## TiBi₂FeO₆ (space group R3̄)
PET-OMat-S (machine-learned potential) results
volume: 13 Å³ per atom

## Ta₂Au (space group C2/m), in the V₂Au lattice
r2SCAN results
elastic Debye temperature: 250.2 K

## 1T-tantalum(IV) sulfide (space group P3̄m1), -2% [112̄0] uniaxial strain
r²SCAN+D3(BJ) results
mean transverse strain: 0.431 %

## PbIn₂SnO₆ (space group R3̄)
LDA results
remark: doubtful
hole mass (harmonic mean over directions): 1.663 m_e

## Ga7AlTeSe7 (space group P3m1), at 4 GPa
MN12-SX results
computed band gap: 1.2 eV

## ZrMo2SiC4 (space group P3m1), +1% biaxial strain in the (11-20) plane
r2SCAN results
strain normal to the (11-20) plane: -0.935 %

## AlB2-type chromium diboride (space group P6/mmm)
HSE06 results
remark: doubtful
volume: 8 Å³ per atom
experiment: volume 7.82 Å³/atom (diffraction)

## Al₂B₆N₅P₃ (space group P3m1)
r²SCAN0 results
onset of strong absorption (10 per μm): 5.101 eV
reflectance at 589 nm: 17.77 %
refractive index at 589 nm: 2.457
extinction coefficient at 589 nm: 0.000
refractive index at 193 nm: 3.091
extinction coefficient at 193 nm: 0.525